Compound	Symmetry	Theory	Result	experimental value
BaPdS₂	Cmcm, orthorhombic	HSE06 hybrid DFT	calculated least direct gap 1.31 eV; calculated band gap with spin-orbit coupling 1.31 eV	-
LiZn₂GaS₄	I4̄2m, tetragonal	HSE06 hybrid DFT	calculated least direct gap 3.67 eV; density 3.48 g/cm³; energy above competing phases 1 meV/atom	-
AgCuInAlTe₄	I4̄, tetragonal	HSE06+D3	calculated least direct gap 1.56 eV; calculated band gap with spin-orbit coupling 1.34 eV; density 5.88 g/cm³; energy above competing phases 2 meV/atom	-
CuMg2InSe4	Cm	HSE06 hybrid DFT	calculated least direct gap 1.03 eV; calculated band gap with spin-orbit coupling 1.01 eV	-
In7Te10	R32	HSE06 hybrid DFT	calculated least direct gap 1.74 eV; calculated band gap with spin-orbit coupling 1.59 eV	-
CdZn₃S₄	P4̄3m, cubic	HSE06 hybrid DFT	calculated least direct gap 2.99 eV; calculated band gap with spin-orbit coupling 2.97 eV	Cd0.25Zn0.75S (alloy, P63mc): band gap = 3.2 eV (film, optical absorption)
Mg2(BO3)F	Pnma	HSE06 hybrid DFT	calculated least direct gap 6.57 eV	-
Mn₃WO₆	R3, rhombohedral	HSE06 hybrid DFT	calculated least direct gap 2.94 eV; calculated band gap with spin-orbit coupling 2.74 eV	-
NiAsSe₃	C2/m, monoclinic	HSE06 hybrid DFT	calculated least direct gap 1.47 eV	-
Y₃IrO₆	R3̄, rhombohedral	PBE0	calculated least direct gap 4.70 eV; density 6.75 g/cm³; energy above competing phases 38 meV/atom	-
Cu3TaSe3S	R3m	HSE06 hybrid DFT	calculated least direct gap 3.09 eV; calculated band gap with spin-orbit coupling 2.47 eV	-
Mg₄Ti₅GeO₁₆	Cm, monoclinic	r2SCANh	calculated least direct gap 3.99 eV; calculated band gap with spin-orbit coupling 3.86 eV; density 3.97 g/cm³; energy above competing phases 66 meV/atom	-
K4Zr5O12	P-3m1	HSE06 hybrid DFT	calculated least direct gap 4.74 eV; calculated band gap with spin-orbit coupling 4.74 eV; density 4.36 g/cm³; energy above competing phases -21 meV/atom	-
hafnium germanate (HfGeO₄)	I4₁/amd, tetragonal	HSE06 hybrid DFT	calculated least direct gap 6.29 eV; density 7.51 g/cm³; energy above competing phases 10 meV/atom	-
LaYO₂(O₂)	Cm, monoclinic	HSE06 hybrid DFT	calculated least direct gap 5.55 eV; density 5.75 g/cm³; energy above competing phases 43 meV/atom	-
BaCdAl₄O₈	Imm2, orthorhombic	HSE06 hybrid DFT	calculated least direct gap 5.53 eV; calculated band gap with spin-orbit coupling 5.09 eV; density 4.46 g/cm³; energy above competing phases 16 meV/atom	-